Calculated properties

PBEsol ΔSCF on HSE06 geometries run on 4H-SiC with SiO2 films on its polar faces, C atom (bonded to 4 Si at 1.79 to 1.86 Å; 2.7 Å from the defect's centre; 1.6 Å into the 4H-SiC from the interface at the Si face (0001) of 4H-SiC) at interstitial H (charge 0; spin moment 1 μB; 0.6 Å into the amorphous SiO2 from the interface at the Si face (0001) of 4H-SiC) in a stack (remark: atoms' shifts narrowly missed their lab check; one small model of the interface; the mean of any spin-split line) finished: C 1s core-level shift (CLS) referenced to the average binding energy inside the 4H-SiC with the defect absent = -0.65 eV
RPBE on rescaled rev-vdW-DF2 geometries run on Zn in place of one Rh atom 1.2 Å below the Rh(110) surface (remark: the same calculation in rev-vdW-DF2 missed its lab check on pure metals) finished: Zn-for-Rh substitution energy vs. solid zinc and rhodium = -0.69 eV, energy of the impurity at this site relative to the same kind of site 5.2 Å deep (negative means more stable here) = -0.17 eV
TASK on r2SCAN geometries run on SiC (polytype 3C, space group F-43m, dopant Te, C-site dopant occupancy 3.12%, concentration 1.5×10²¹ cm⁻³), regularly spaced neutral dopants, constrained to the pristine r2SCAN cell, no SO coupling (remark: not checked against measurements) finished: n/N_D = 2
HSE06-D3(BJ)//r2SCAN+rVV10 run on hydroxylated (111) surface of MgO with 13.1 bridging OH nm⁻², reaction OH* + aniline → NHPh* + H2O (surface group's replacement), surface cell area 0.91 nm² (remark: not checked against measurements; the product isn't quite the equation's) finished: reaction energy from separated reactants to separated products = 0.77 eV, E(adsorbed products) − E(separated reactants), before desorption = 1.90 eV
r2SCAN on PBEsol geometries run on titanium trialuminide (No. 139), randomly located titanium vacancy defects (V_Ti), D0₂₂ structure, 6.2 defects per 100 lattice sites, i.e. 25% of the Ti sublattice finished: approximate relative contribution of titanium to the PDOS at E_F = 79 %, approximate relative contribution of aluminum to the PDOS at E_F = 21 %
optB88-vdW//rev-vdW-DF2 run on reaction Al(N(CH3)2)(iPr-amd)* → Al(N(CH3)2)* + iPr-amd* on Al/Co-terminated CoAl(110), iPr-amd: N,N'-diisopropylacetamidinate (remark: the same calculation in rev-vdW-DF2 missed its lab check; the program warned about an electronic state) finished: forward activation barrier from the adsorbed reactant = 1.17 eV
rev-vdW-DF2 run on α-cristobalite SiO2(101) surface with 4.9 single silanol groups per nm², band of the antisymmetric N-C stretch of CH3 bonded to N (mixed with the rock of CH3 bonded to N; bend of OH bonded to Si; the lower in wavenumber of 2 such; one mode per cell) at the reacting site after the step O-H* + HfCp(NMe2)3 → O-Hf(C5H5)(NMe2)2* + HNMe2, 1.6 nm² supercell (remark: such values missed their lab check in r2SCAN+rVV10; the product may have lower forms) finished: harmonic frequency = 1108 cm⁻¹
B2GP-PLYP-D3(BJ)//ωB97X-D3(BJ) run on gas-phase dissociative electron attachment e⁻ + P(OMe)3 → P(OMe)2 + OCH3⁻ (remark: not checked against measurements) finished: thermodynamic threshold energy at 0 K = 2.40 eV
PBEsol ΔSCF on r2SCAN+rVV10 geometries run on bare Mo(110), O atom (bonded to 3 Mo of the surface) of the adsorbed product of the step OMe* → O* + CH3* (earlier: OMe is adsorbed alone), coverage 0.89 per nm² (remark: the product may have lower forms) finished: O 1s core-level binding energy relative to E_F (calibrated against one experimental peak) = 530.54 eV
rev-vdW-DF2 run on bilayer van der Waals heterostructure of PtS2 on H-MoTe2 in the antiparallel AbA AcB configuration, stacking order: bottom → top, anions: uppercase, in-plane lattices: strained to match (remark: not checked against measurements) finished: out-of-plane potential difference (top minus bottom, in vacuum) = -172.7 mV
ωB97M-V//PBE0-D3(BJ) run on gaseous TaCl2 (remark: a ground state's spin is unsure) finished: ΔE(BS doublet − quartet) = 0.9 kJ mol⁻¹
DFT-LDA run on wurtzite ZnO with 16.7% Mg on the cation sublattice, (0001) film with ε_xx = ε_yy = +1% in the film plane, one Zn40Mg8O48 SQS supercell, all dipoles reversed together via the layered hexagonal structure (remark: the same calculation in r2SCAN+rVV10 missed its lab check; real films switch at far lower fields) finished: intrinsic coercive field from the maximum slope of the switching path, forward = 22.3 MV/cm, intrinsic switching field from the maximum slope of the energy path, backward = 22.3 MV/cm
HSE06 ΔSCF on r2SCAN geometries run on amorphous phase of In-Ga-Zn-O with 1:3:2 cation stoichiometry, O atom (neighbours Ga at 1.84 Å (which has 4 O), In at 2.03 Å (5 O), Zn at 2.13 Å (5 O); 2.58 Å from the defect) at interstitial H (charge -1; as H on metal; nearest metals Zn at 1.7 Å, In at 1.8 Å, Ga at 2.8 Å, In at 3.2 Å and Zn at 3.2 Å) (remark: not checked against measurements; a learned potential made the glass; the structure isn't a minimum in HSE06; usually not the lowest form at this charge; without the cell's charged background, about 0.2 eV higher per unit of positive charge) finished: O 1s XPS binding energy shift vs. the mean over O atoms in the defect-free film = -0.31 eV
RPBE run on atomic Al(ads) on the Al-terminated (100) plane of CsCl-type RuAl, lowest-energy termination, no surface reconstruction (remark: the same calculation in r2SCAN missed its lab check on pure metals' adatoms; uses lower magnetic states in which it wasn't relaxed) finished: hopping barrier = 0.35 eV, activation energy for diffusion (formation + migration), stoichiometric crystal at 300 °C = 2.23 eV
RPBE on rescaled r2SCAN geometries run on an extra N atom in amorphous Ti37Al27C36, mean over cells, without zero-point energy (remark: not checked against measurements; for H in metallic glasses such barriers are mostly above the measured ones; a learned potential made the glass) finished: permeation activation energy E_P per atom with respect to N2 gas = -0.05 eV
ωB97M-V/SMD//B3LYP-D4 run on intermediate in the aqueous cleavage of the Si-N bond of Si(NH2)2(OH)-NH2 (a cluster model of silicon nitride) by water, 3 further explicit waters, in pure water, associative path; at this point: adduct finished: Wiberg index of the scissile Si–N bond to the leaving group = 0.39, intrinsic atomic orbital partial charge on the central silicon atom = 1.76 e, leaving N atom charge (IAO) = -0.77 e
PBE0-D3(BJ)/SMD//B3LYP-D4 run on the aqueous oxidation of the Ge-H bond of GeH(GeH3)2-H (a cluster model of germanium) by peracetic acid, 3 further explicit waters, etchant at 1 mol/L, one-step oxidation (remark: this method missed its lab check; B3LYP-D4 and ωB97M-V disagree, so the saddle may be misplaced; ωB97M-V's barriers for Ge and SiGe are far above those from measured etch rates) finished: ΔG‡(25 °C, largest rise from reactants or any earlier minimum) = 96.1 kJ mol⁻¹, log10 of the pseudo-first-order Eyring rate constant per bond in s⁻¹ at 25 °C and 1 mol/L etchant = -4.0
transition-state theory with Eckart tunneling on r2SCAN-D4//ωB97X-D3(BJ) run on gas-phase reaction WCl5 + Si(OH)(NH2)3 → W(OSi(NH2)3)Cl4 + HCl, second reactant: a molecular model of a silanol on nitride; surface modeled: silicon nitride (remark: not checked against measurements; overstated, as the saddle lies below the reactants; strong spin-orbit coupling is left out) finished: log₁₀ of the second-order rate constant (cm³ molecule⁻¹ s⁻¹) in the infinite-pressure limit at 100 °C = -10.9, log₁₀ of the second-order rate constant (cm³ molecule⁻¹ s⁻¹) in the infinite-pressure limit at 200 °C = -11.8, log₁₀ of the second-order rate constant (cm³ molecule⁻¹ s⁻¹) in the infinite-pressure limit at 300 °C = -12.4, log₁₀ of the second-order rate constant (cm³ molecule⁻¹ s⁻¹) in the infinite-pressure limit at 400 °C = -12.8
r2SCAN on r2SCAN+rVV10 geometries run on free-standing (100) film of 8 cation layers cut from body-centred tetragonal (P42/mnm) AlN, Miller indices referred to a 5.3 × 5.3 × 3.1 Å cell, clean surface (remark: not checked against measurements) finished: E_surf (mean of both faces) = 1.76 J/m^2, ΔE vs. bulk WZ (P63mc) = 287.9 meV per cation, energy of the crystal that it was cut from relative to the bulk wurtzite (P63mc) phase = 63.7 meV per cation, absolute vacuum-level difference between the two surfaces = 0.00 eV
PBE0-D3(BJ) run on gaseous VI4 finished: interatomic distance between the central vanadium atom and the iodine atom of the ligand = 2.485 Å, q_IAO of the central V = 0.83 e, atoms-in-molecules (AIM) charge of the central V atom = 1.45 e
r2SCAN meta-GGA run on gallium (No. 63), axes a < c < b (remark: the lattice has imaginary phonons at 295 K in one or more functionals) finished: unit-cell parameter a = 2.740 Å, unit cell dimension b = 7.935 Å, unit-cell parameter c = 3.338 Å [observed: a = 2.9, b = 8.13, c = 3.17 Å (257 K, diffraction, on the paper's own axes)]
harmonic transition-state theory on r2SCAN+rVV10//rev-vdW-DF2 run on dissociation of adsorbed HCN into adsorbed CN and H on the N/Ti-terminated TiN(100) surface (remark: the same calculation in rev-vdW-DF2 missed its lab check on barriers) finished: log10 of the forward rate coefficient in s⁻¹ at 200 °C = 6.0, log10 of the forward rate coefficient in s⁻¹ at 300 °C = 7.5, log10 of the forward rate coefficient in s⁻¹ at 400 °C = 8.5, common logarithm of the rate constant of the back reaction in s⁻¹ per site, at 300 °C and unit coverages = 4.7, reactive sticking coefficient at 300 °C (log10) = -1.5
ωB97M-V//ωB97X-D3(BJ) run on gas-phase dissociative electron attachment e⁻ + SnMe2(NMe2) → SnMe2 + NMe2⁻ (remark: not checked against measurements) finished: thermodynamic threshold energy at 0 K = 1.07 eV
harmonic transition-state theory on RPBE//rev-vdW-DF2 run on decomposition of adsorbed Ir(acac)2 to adsorbed Ir(CH3C(O)CC(CH3)O)(acac) and adsorbed atomic hydrogen on Ir(211), acac: acetylacetonate finished: log10 of the forward rate coefficient in s⁻¹ at 200 °C = 4.2, log10 of the forward rate coefficient in s⁻¹ at 300 °C = 5.9, log10 of the forward rate coefficient in s⁻¹ at 400 °C = 7.0, common logarithm of the rate constant of the back reaction in s⁻¹ per site, at 300 °C and unit coverages = -2.2